Relaxed structures from a DFT study of Br on O's site in BeO (P63mc)

They can include metastable forms and reference structures, such as a clean host or a free molecule. Learned potentials proposed many of the starting structures, and made any amorphous part.

A periodic cell (Be52BrO51, charge +1), relaxed in r2SCAN with forces of up to 0.12 eV/Å left:
104
Lattice="6.7271 6.991 0 -2.6908 9.3213 0 4.0363 2.3303 8.741" pbc="T T T"
Be 2.702 10.878 0.001
Be 4.03 13.213 0.001
O 0.01 6.203 1.649
O 1.331 8.543 1.649
Br 6.729 8.546 1.597
O 1.376 3.948 1.656
O 4.026 3.858 1.652
O 2.699 6.229 1.652
O 5.326 6.161 1.656
O -1.304 8.487 1.654
O 3.967 8.541 1.653
O 0.074 10.854 1.657
O 2.719 10.88 1.653
O 5.362 10.951 1.652
O 4.019 13.228 1.653
Be 2.699 3.097 2.198
Be 4.001 5.38 2.19
Be 1.375 5.484 2.188
Be 0.025 7.719 2.192
Be 2.638 7.775 2.189
Be 1.413 10.094 2.186
Be 4.043 10.11 2.195
Be 2.691 12.429 2.188
Be 5.352 12.489 2.187
Be 4.026 14.759 2.194
Be 5.06 7.589 2.318
Be -1.027 9.909 2.322
Be 6.728 10.47 2.32
O 1.347 5.447 3.834
O 4.028 5.426 3.847
O 0.005 7.762 3.843
O 2.684 7.772 3.837
O 1.359 10.091 3.833
O 4.048 10.096 3.839
O 2.691 12.428 3.843
O 5.382 12.441 3.836
O 4.036 14.767 3.836
O 2.688 3.099 3.85
O 5.338 7.746 3.886
O 8.114 7.737 3.89
O 6.725 10.15 3.887
Be 1.36 3.907 4.396
Be 4.037 3.876 4.373
Be 2.683 6.224 4.37
Be 5.383 6.191 4.395
Be 1.343 8.544 4.384
Be 6.728 8.546 4.382
Be 4.011 8.557 4.408
Be 0.029 10.87 4.397
Be 2.698 10.868 4.363
Be 5.36 10.898 4.407
Be 4.04 13.213 4.364
Be 6.73 13.207 4.384
Be 5.386 15.504 4.412
O 4.037 3.884 6.048
O 2.681 6.232 6.005
O 5.397 6.218 6.016
O 1.34 8.549 6.028
O 4.031 8.549 6.035
O 6.728 8.548 6.015
O 9.421 8.531 6.019
O 2.693 10.858 6.002
O 5.373 10.882 6.035
O 8.066 10.888 6.017
O 4.053 13.211 6.002
O 6.733 13.206 6.028
O 5.38 15.523 6.041
Be 2.645 3.08 6.5
Be 4.034 5.495 6.494
Be 2.742 12.398 6.488
Be 2.682 7.78 6.56
Be 5.383 7.774 6.555
Be 8.068 7.757 6.556
Be 1.348 10.096 6.558
Be 4.037 10.096 6.562
Be 6.72 10.103 6.553
Be 5.392 12.433 6.56
Be 8.075 12.437 6.558
Be 4.038 14.751 6.564
Be 6.73 14.756 6.568
O 4.035 5.489 8.123
O 9.374 10.072 8.127
O 2.738 12.4 8.121
Be 4.038 3.883 8.239
O 6.719 5.426 8.217
O 2.685 7.783 8.206
O 5.386 7.775 8.201
O 8.062 7.756 8.204
O 4.041 10.093 8.204
O 6.721 10.097 8.2
O 5.398 12.428 8.207
O 8.085 12.429 8.212
O 6.729 14.758 8.214
O 8.071 17.1 8.213
Be 5.387 6.232 8.723
Be 4.038 8.545 8.733
Be 6.726 8.548 8.734
Be 9.399 8.53 8.723
Be 2.704 10.86 8.724
Be 5.38 10.873 8.733
Be 8.054 10.873 8.721
Be 4.058 13.194 8.726
Be 9.416 13.231 8.724
Be 5.378 15.525 8.74

A periodic cell (Be52BrO51, charge -1), relaxed in r2SCAN with forces of up to 0.34 eV/Å left:
104
Lattice="6.7271 6.991 0 -2.6908 9.3213 0 4.0363 2.3303 8.741" pbc="T T T"
Be 1.37 8.535 0.04
Be 0.025 10.867 0.002
Be 2.698 10.89 0.009
Be 1.334 13.219 0.054
O 2.536 6.152 1.514
O 5.457 6.109 1.56
O -0.022 6.204 1.641
Br 6.686 8.502 1.64
O 1.326 8.556 1.647
O 3.988 8.67 1.561
O 2.707 10.905 1.65
O 5.371 10.966 1.646
O 4.032 13.209 1.645
O 1.343 3.916 1.651
O 4.02 3.852 1.656
O -1.271 8.482 1.651
O 0.072 10.853 1.658
Be 2.721 3.122 2.182
Be 1.332 5.458 2.153
Be 0.076 7.731 2.18
Be 1.425 10.061 2.175
Be 4.034 10.122 2.163
Be 2.658 12.464 2.175
Be 5.351 12.487 2.181
Be 4.045 14.75 2.165
Be 3.971 5.792 2.316
Be 2.972 7.541 2.32
Be -1.033 9.917 2.305
Be 6.717 10.425 2.304
Be 4.851 7.459 2.402
O 2.681 3.087 3.848
O 1.35 5.454 3.821
O -0.012 7.763 3.848
O 1.356 10.107 3.84
O 4.05 10.101 3.827
O 2.7 12.414 3.845
O 5.378 12.443 3.838
O 4.034 14.761 3.829
O 8.13 7.736 3.889
O 6.736 10.166 3.887
O 4.031 5.34 3.966
O 2.611 7.824 3.957
O 5.408 7.785 3.963
Be 4.039 3.84 4.378
Be 1.371 3.92 4.382
Be 2.716 6.246 4.356
Be 5.361 6.202 4.378
Be 4.015 8.537 4.388
Be 1.312 8.562 4.396
Be 6.745 8.556 4.395
Be 0.03 10.871 4.386
Be 2.707 10.86 4.353
Be 5.361 10.893 4.393
Be 4.032 13.216 4.358
Be 6.735 13.213 4.37
Be 5.373 15.504 4.397
O 2.681 6.232 6.021
O 5.395 6.208 6.027
O 9.423 8.53 6.012
O 1.312 8.56 6.048
O 4.029 8.554 6.041
O 6.747 8.561 6.03
O 2.707 10.856 6.001
O 5.376 10.887 6.024
O 8.073 10.898 6.007
O 4.049 13.207 6.007
O 6.727 13.211 6.019
O 5.37 15.522 6.034
O 4.041 3.849 6.061
Be 2.649 3.078 6.503
Be 4.032 5.472 6.483
Be 2.675 7.784 6.547
Be 5.379 7.769 6.531
Be 2.738 12.393 6.502
Be 8.077 12.45 6.548
Be 8.073 7.756 6.56
Be 1.354 10.098 6.556
Be 4.048 10.09 6.564
Be 6.726 10.112 6.555
Be 5.393 12.433 6.563
Be 4.032 14.755 6.567
Be 6.717 14.764 6.576
O 4.029 5.472 8.122
O 9.376 10.073 8.105
O 2.74 12.399 8.129
O 6.714 5.424 8.213
O 2.683 7.78 8.197
O 5.356 7.754 8.158
O 8.065 7.752 8.181
O 4.052 10.091 8.201
O 6.724 10.102 8.175
O 5.4 12.434 8.204
O 8.076 12.455 8.18
O 6.721 14.77 8.212
O 8.097 17.093 8.183
Be 4.033 3.874 8.288
Be 5.378 6.223 8.721
Be 4.037 8.542 8.726
Be 6.701 8.533 8.698
Be 9.413 8.521 8.724
Be 2.717 10.855 8.733
Be 8.053 10.892 8.723
Be 9.41 13.227 8.717
Be 8.066 15.545 8.74

A periodic cell (Be52BrO51, atomic moments summing to 0.6 μB), relaxed in r2SCAN with forces of up to 0.24 eV/Å left:
104
Lattice="6.7271 6.991 0 -2.6908 9.3213 0 4.0363 2.3303 8.741" pbc="T T T"
Be 1.364 8.532 0.018
Be 2.698 10.884 0.004
Be 1.338 13.215 0.026
Be 4.03 13.215 -0.001
O 5.401 6.121 1.583
O -0.008 6.203 1.646
O 2.599 6.176 1.566
Br 6.687 8.502 1.629
O 3.971 8.623 1.583
O 5.368 10.961 1.65
O 4.027 13.218 1.649
O 1.352 3.925 1.654
O 4.017 3.892 1.667
O -1.274 8.485 1.653
O 1.365 8.526 1.663
O 0.078 10.85 1.66
O 2.709 10.902 1.651
Be 2.707 3.112 2.191
Be 1.346 5.462 2.166
Be 3.989 5.545 2.224
Be 0.056 7.722 2.187
Be 2.774 7.683 2.226
Be 1.425 10.075 2.182
Be 4.039 10.119 2.173
Be 2.672 12.455 2.182
Be 5.35 12.487 2.183
Be 4.038 14.756 2.173
Be -1.036 9.918 2.31
Be 6.718 10.429 2.306
Be 4.859 7.47 2.372
O 2.684 3.094 3.847
O 1.346 5.448 3.827
O -0.003 7.758 3.845
O 1.359 10.095 3.836
O 4.046 10.096 3.831
O 2.693 12.425 3.842
O 5.377 12.441 3.837
O 4.032 14.764 3.83
O 4.022 5.388 3.905
O 8.125 7.733 3.886
O 2.647 7.787 3.901
O 5.36 7.758 3.929
O 6.725 10.157 3.884
Be 1.36 3.91 4.386
Be 4.035 3.863 4.373
Be 2.691 6.228 4.373
Be 5.371 6.197 4.393
Be 1.33 8.546 4.39
Be 4.011 8.545 4.405
Be 6.726 8.544 4.38
Be 0.028 10.869 4.389
Be 2.702 10.865 4.356
Be 5.358 10.894 4.398
Be 4.035 13.215 4.361
Be 6.729 13.207 4.377
Be 5.379 15.503 4.401
O 4.039 3.868 6.047
O 2.68 6.228 6.016
O 5.395 6.208 6.024
O 9.422 8.53 6.012
O 1.326 8.55 6.037
O 4.026 8.552 6.041
O 6.734 8.551 6.015
O 2.699 10.859 5.999
O 5.372 10.883 6.028
O 8.067 10.891 6.008
O 4.05 13.207 6.006
O 6.727 13.208 6.024
O 5.374 15.52 6.035
Be 2.649 3.08 6.498
Be 4.032 5.479 6.493
Be 5.378 7.769 6.54
Be 6.721 10.103 6.548
Be 2.737 12.397 6.495
Be 2.677 7.779 6.557
Be 8.068 7.756 6.551
Be 1.351 10.095 6.552
Be 4.04 10.094 6.564
Be 5.391 12.43 6.562
Be 8.073 12.442 6.551
Be 4.036 14.751 6.567
Be 6.721 14.759 6.572
O 4.03 5.472 8.124
O 9.375 10.074 8.106
O 2.734 12.402 8.125
O 6.719 5.426 8.22
O 2.683 7.78 8.203
O 5.365 7.758 8.174
O 8.062 7.756 8.184
O 4.05 10.093 8.206
O 6.723 10.096 8.179
O 5.398 12.424 8.209
O 8.078 12.447 8.189
O 6.721 14.766 8.216
O 8.089 17.094 8.19
Be 4.033 3.875 8.284
Be 5.378 6.222 8.722
Be 4.036 8.542 8.73
Be 6.706 8.535 8.704
Be 9.412 8.524 8.711
Be 2.713 10.859 8.727
Be 8.054 10.887 8.711
Be 4.059 13.194 8.735
Be 9.412 13.228 8.72

A periodic cell (Be112BrO111, charge +1), relaxed in r2SCAN:
224
Lattice="-1.3454 11.6517 -4.3705 -9.4179 6.991 4.3705 9.4179 -2.3303 8.741" pbc="T T T"
O -1.346 8.54 -2.72
O -2.748 10.814 -2.714
O 0.056 10.813 -2.714
O -4.118 13.188 -2.713
Be -1.346 10.075 -2.174
Be -3.018 12.24 -2.048
O 0 3.16 -0.627
O -1.349 5.453 -0.541
O -2.693 7.773 -0.537
O 0.001 7.774 -0.536
O -4.048 10.087 -0.531
O -1.347 10.102 -0.527
O 1.356 10.088 -0.53
O -5.398 12.424 -0.53
O -2.741 12.4 -0.48
O -6.725 14.755 -0.538
Be -1.352 3.912 -0.022
Be -2.697 6.225 -0.006
Be 0 6.227 -0.004
Be -4.041 8.536 0.002
Be -1.346 8.541 0.002
Be 1.352 8.537 0.005
Be -2.701 10.842 0.041
Be 0.008 10.842 0.041
Be -5.391 10.87 0.005
Be 2.7 10.87 0.005
Be -6.738 13.205 0.002
Be -4.07 13.213 0.04
Be -1.346 13.204 0.019
Be -8.069 15.525 -0.006
Be -5.387 15.537 0.001
Br 0 1.555 1.598
O -5.383 6.214 1.649
O -2.708 6.243 1.647
O 2.708 6.242 1.649
O -6.71 8.55 1.627
O 4.04 8.552 1.649
O -8.06 10.888 1.627
O -9.419 13.205 1.647
O -1.347 13.203 1.648
O -8.058 15.507 1.647
O -5.378 15.532 1.65
O -4.04 3.887 1.653
O -1.371 3.966 1.658
O 1.37 3.965 1.658
O 0 6.238 1.654
O -4.038 8.55 1.651
O -1.347 8.551 1.653
O 1.348 8.55 1.654
O -5.383 10.874 1.655
O -2.694 10.867 1.67
O -0.002 10.867 1.669
O 2.687 10.877 1.653
O -6.723 13.202 1.65
O -4.045 13.207 1.669
Be -2.711 3.12 2.198
Be 2.71 3.118 2.198
Be -4.041 5.444 2.185
Be 4.041 5.442 2.186
Be -1.379 5.511 2.188
Be 1.379 5.51 2.188
Be -5.372 7.766 2.178
Be -2.696 7.785 2.187
Be 0.001 7.786 2.189
Be 2.699 7.786 2.187
Be -6.726 10.1 2.175
Be -4.043 10.097 2.195
Be -1.347 10.095 2.202
Be 1.347 10.098 2.195
Be 4.027 10.101 2.178
Be -8.07 12.44 2.177
Be -5.387 12.424 2.195
Be -2.696 12.425 2.194
Be 0.004 12.425 2.194
Be -6.716 14.746 2.186
Be -9.416 14.752 2.183
Be -4.042 14.759 2.198
Be -8.027 17.024 2.187
Be 1.672 0.587 2.323
Be 0 3.486 2.324
O -8.028 7.742 3.743
O 4.053 0.774 3.841
O -2.688 3.106 3.844
O 2.688 3.105 3.844
O 5.382 3.108 3.836
O -6.717 5.427 3.829
O -4.031 5.437 3.835
O 4.032 5.435 3.835
O -1.349 5.454 3.842
O 1.35 5.453 3.842
O -5.369 7.764 3.83
O -2.688 7.774 3.836
O 0 7.775 3.839
O 2.689 7.772 3.837
O 5.371 7.759 3.828
Be -9.418 8.546 3.849
O -6.735 10.095 3.84
O -4.041 10.099 3.841
O -1.349 10.099 3.844
O 1.341 10.099 3.839
O 4.024 10.097 3.83
O -8.07 12.444 3.83
O -5.384 12.424 3.841
O -2.692 12.428 3.838
O -0.001 12.429 3.837
O -6.722 14.759 3.835
O -4.04 14.756 3.838
O 1.394 0.748 3.891
O 0 3.163 3.892
Be -8.054 6.195 4.348
Be -6.702 8.537 4.349
Be 6.708 8.526 4.347
Be -8.067 10.902 4.349
Be 5.357 10.87 4.349
Be 2.724 1.561 4.411
Be 5.393 1.557 4.374
Be -1.369 3.909 4.411
Be 1.369 3.908 4.411
Be 4.042 3.885 4.372
Be -5.372 6.209 4.365
Be -2.694 6.226 4.375
Be 0.001 6.228 4.378
Be 2.696 6.223 4.375
Be 5.377 6.205 4.364
Be -4.026 8.548 4.368
Be -1.344 8.549 4.375
Be 1.343 8.548 4.373
Be 4.028 8.542 4.366
Be -5.381 10.875 4.375
Be -2.693 10.876 4.374
Be -0.005 10.876 4.372
Be 2.679 10.876 4.368
Be -6.72 13.214 4.368
Be -4.037 13.202 4.371
Be -1.346 13.202 4.371
Be 1.346 13.203 4.371
Be -5.38 15.537 4.37
Be -2.691 15.524 4.354
O 6.711 -0.768 5.998
O 2.699 1.554 6.039
O 5.384 1.554 6.024
O -1.353 3.889 6.04
O 1.353 3.887 6.04
O 4.035 3.875 6.021
O 6.724 3.885 6.018
O -5.363 6.204 6.023
O -2.684 6.215 6.024
O 0.001 6.215 6.026
O 2.688 6.21 6.024
O 5.367 6.186 6.016
O -6.646 8.526 6.028
O -4.005 8.548 6.019
O -1.337 8.546 6.023
O 1.34 8.545 6.023
O 4.019 8.535 6.022
O -5.379 10.877 6.025
O -2.692 10.879 6.021
O -0.01 10.878 6.02
O 2.659 10.876 6.018
O -4.036 13.202 6.02
O -1.346 13.205 6.022
O 1.344 13.201 6.019
O -2.694 15.518 5.997
Be 6.726 0.781 6.546
Be 8.067 3.119 6.546
Be -4.043 14.75 6.546
Be -1.346 14.753 6.544
Be 4.043 0.775 6.564
Be 0 3.108 6.558
Be 2.698 3.105 6.568
Be 5.383 3.106 6.556
Be -4.022 5.43 6.555
Be -1.343 5.443 6.563
Be 1.344 5.441 6.563
Be 4.028 5.42 6.554
Be 6.724 5.431 6.553
Be 5.336 7.703 6.556
Be -5.302 7.762 6.558
Be -2.672 7.771 6.553
Be 0 7.769 6.555
Be 2.677 7.762 6.553
Be -4.028 10.103 6.557
Be -1.349 10.103 6.552
Be 1.323 10.1 6.553
Be 3.957 10.092 6.558
Be -2.69 12.429 6.555
Be -0.003 12.428 6.554
Be 2.683 12.429 6.554
O 8.028 -1.579 8.114
O 4.039 0.776 8.211
O 6.734 0.775 8.211
O 0 3.101 8.199
O 2.695 3.103 8.208
O 5.383 3.106 8.207
O -4.033 5.435 8.202
O -1.343 5.439 8.214
O 1.344 5.437 8.213
O 4.036 5.43 8.202
O -2.688 7.771 8.199
O 0 7.768 8.21
O 2.689 7.767 8.199
O -1.348 10.104 8.2
O 1.338 10.102 8.201
O -2.691 12.431 8.206
O -0.001 12.431 8.205
O -1.346 14.766 8.209
Be 5.38 1.556 8.742
Be 1.347 3.871 8.725
Be 4.037 3.88 8.74
Be -2.697 6.221 8.725
Be 0.001 6.216 8.73
Be 2.699 6.216 8.725
Be -1.352 8.554 8.723
Be 1.351 8.552 8.724
Be -2.691 10.878 8.738
Be -0.005 10.877 8.736
Be -1.346 13.202 8.74
O 1.349 3.865 10.368
O 0 6.215 10.412
O -1.358 8.559 10.368
Be 2.697 3.096 10.917
Be -1.398 5.407 10.851
Be 1.398 5.406 10.85
Be 0 7.83 10.851

A periodic cell (Be112BrO111, charge -1), relaxed in r2SCAN with forces of up to 0.18 eV/Å left:
224
Lattice="-1.3454 11.6517 -4.3705 -9.4179 6.991 4.3705 9.4179 -2.3303 8.741" pbc="T T T"
O -2.597 10.754 -2.813
O -4.089 13.344 -2.813
O -1.319 8.509 -2.727
O 0.092 10.811 -2.72
Be -1.332 10.061 -2.201
Be -3.208 12.127 -1.982
O 0.001 3.148 -0.621
O -1.342 5.453 -0.546
O -2.683 7.757 -0.533
O 0.007 7.769 -0.537
O -1.337 10.095 -0.531
O 1.364 10.084 -0.532
O -6.729 14.765 -0.532
O -4.047 10.013 -0.413
O -2.666 12.437 -0.4
O -5.458 12.455 -0.412
Be -1.351 3.91 -0.023
Be -2.692 6.223 -0.011
Be 0 6.226 -0.005
Be -4.039 8.507 0.011
Be -1.352 8.545 -0.007
Be 1.35 8.538 0
Be 0.004 10.84 0.033
Be -5.368 10.879 0.013
Be -2.717 10.857 0.029
Be 2.701 10.868 0.006
Be -6.76 13.215 0.01
Be -4.06 13.183 0.027
Be -1.331 13.206 0.034
Be -8.063 15.525 -0.013
Be -5.382 15.524 -0.009
Be -9.399 17.841 -0.023
Br -0.041 1.527 1.637
O -4.049 3.92 1.646
O -5.387 6.217 1.649
O -2.704 6.242 1.649
O 2.705 6.232 1.636
O -6.712 8.547 1.632
O 4.039 8.549 1.638
O 1.343 8.552 1.642
O -8.06 10.88 1.631
O 2.69 10.876 1.646
O -9.417 13.195 1.644
O -8.053 15.507 1.646
O -1.349 3.991 1.65
O 1.375 3.959 1.658
O 0.005 6.242 1.652
O -4.038 8.524 1.682
O -1.347 8.549 1.654
O -5.388 10.867 1.686
O -2.686 10.863 1.691
O 0.003 10.865 1.669
O -6.745 13.209 1.68
O -4.04 13.207 1.688
O -1.323 13.207 1.674
O -5.376 15.528 1.651
Be -2.712 3.133 2.17
Be 2.709 3.115 2.199
Be -4.045 5.444 2.181
Be 4.043 5.445 2.189
Be -1.372 5.51 2.185
Be 1.377 5.503 2.186
Be -5.375 7.761 2.184
Be -2.696 7.778 2.191
Be -0.001 7.787 2.185
Be 2.691 7.777 2.171
Be -6.724 10.096 2.179
Be -4.041 10.088 2.188
Be -1.348 10.095 2.201
Be 1.352 10.097 2.199
Be 4.031 10.098 2.185
Be -8.074 12.432 2.181
Be -5.39 12.424 2.185
Be -2.689 12.423 2.187
Be 0.013 12.421 2.201
Be -9.414 14.743 2.179
Be -6.719 14.744 2.187
Be -4.04 14.749 2.194
Be -8.021 17.025 2.184
Be 1.65 0.598 2.312
Be 0.002 3.454 2.312
O -8.032 7.742 3.75
O 4.06 0.771 3.836
O -2.686 3.11 3.839
O 2.691 3.103 3.843
O 5.383 3.108 3.834
O -6.71 5.43 3.826
O -4.028 5.439 3.837
O 1.345 5.448 3.835
O 4.028 5.434 3.827
O -1.349 5.452 3.841
O -5.374 7.76 3.839
O -2.687 7.77 3.843
O -0.009 7.768 3.832
O 2.658 7.752 3.789
O 5.373 7.756 3.808
O -6.737 10.089 3.849
O -4.039 10.093 3.849
O -1.347 10.093 3.847
O 1.343 10.091 3.834
O 4.028 10.095 3.81
O -8.073 12.434 3.836
O -5.384 12.421 3.844
O -2.688 12.424 3.842
O 0.007 12.419 3.842
O -6.72 14.759 3.837
O -4.038 14.754 3.838
O 1.418 0.745 3.897
O 0.011 3.175 3.896
Be -9.426 8.536 3.926
Be 4.004 8.525 4.347
Be 6.731 8.508 4.349
Be 2.73 1.557 4.41
Be 5.394 1.558 4.371
Be -1.37 3.896 4.402
Be 1.368 3.908 4.408
Be 4.043 3.893 4.377
Be -5.37 6.204 4.366
Be -2.692 6.219 4.372
Be 0 6.222 4.375
Be 2.694 6.221 4.374
Be 5.378 6.224 4.415
Be -6.711 8.533 4.357
Be -4.029 8.545 4.367
Be -1.342 8.545 4.374
Be 1.342 8.543 4.37
Be -8.072 10.89 4.356
Be -5.381 10.873 4.373
Be -2.69 10.873 4.373
Be 0.007 10.866 4.381
Be 2.702 10.862 4.419
Be -6.72 13.208 4.362
Be -4.035 13.197 4.369
Be -1.34 13.194 4.369
Be 1.356 13.191 4.378
Be -5.378 15.534 4.37
Be -2.69 15.521 4.356
O 3.864 8.443 5.91
O 6.715 -0.77 5.987
O 2.706 1.549 6.039
O 5.385 1.554 6.012
O -1.35 3.883 6.04
O 1.351 3.876 6.039
O 4.031 3.863 6.017
O 6.731 3.87 6.014
O 5.372 6.14 6.007
O -5.352 6.201 6.023
O -2.684 6.212 6.023
O -0.007 6.205 6.023
O 2.661 6.175 6.018
O -6.642 8.526 6.031
O -4.008 8.547 6.019
O -1.35 8.541 6.021
O 1.298 8.532 6.015
O -5.377 10.875 6.025
O -2.694 10.876 6.021
O -0.018 10.872 6.021
O 2.628 10.896 6.011
O -4.035 13.199 6.013
O -1.346 13.198 6.012
O 1.339 13.208 6.019
O -2.69 15.516 5.988
Be 6.728 0.785 6.536
Be 5.384 3.112 6.55
Be 8.068 3.117 6.542
Be 4.056 5.447 6.545
Be 6.699 5.456 6.542
Be 2.641 7.736 6.531
Be 1.366 10.104 6.544
Be 0.004 12.421 6.548
Be 2.697 12.389 6.544
Be -1.337 14.746 6.535
Be 4.05 0.771 6.57
Be 0.006 3.102 6.563
Be 2.704 3.102 6.567
Be -4.019 5.422 6.552
Be -1.344 5.435 6.558
Be 1.344 5.427 6.56
Be -5.305 7.758 6.557
Be -2.677 7.768 6.552
Be -0.009 7.767 6.552
Be -4.027 10.104 6.558
Be -1.345 10.102 6.551
Be -2.69 12.43 6.56
Be -4.039 14.749 6.553
Be 5.315 8.127 6.691
Be 4.319 9.856 6.691
O 8.038 -1.577 8.094
O 4.047 0.777 8.206
O 6.738 0.806 8.168
O 0.002 3.099 8.203
O 2.695 3.094 8.207
O 5.383 3.111 8.201
O -4.031 5.432 8.198
O -1.344 5.434 8.205
O 1.343 5.432 8.21
O 4.029 5.415 8.208
O -2.688 7.767 8.195
O -0.004 7.763 8.205
O 2.686 7.761 8.198
O -1.351 10.098 8.197
O 1.324 10.096 8.206
O -2.686 12.429 8.2
O 0.006 12.423 8.2
O -1.316 14.746 8.168
Be 6.702 -0.758 8.72
Be 5.384 1.558 8.74
Be 1.352 3.87 8.724
Be 4.035 3.879 8.735
Be -2.695 6.216 8.725
Be 0.004 6.213 8.725
Be 2.707 6.218 8.72
Be 1.359 8.55 8.717
Be -1.347 8.551 8.721
Be -2.69 10.884 8.741
Be -0.003 10.87 8.729
Be -1.341 13.198 8.736
O 1.353 3.87 10.361
O 0.006 6.214 10.389
O -1.349 8.553 10.359
Be 2.699 3.091 10.914
Be -1.387 5.409 10.855
Be 1.389 5.41 10.855
Be 0.002 7.814 10.855
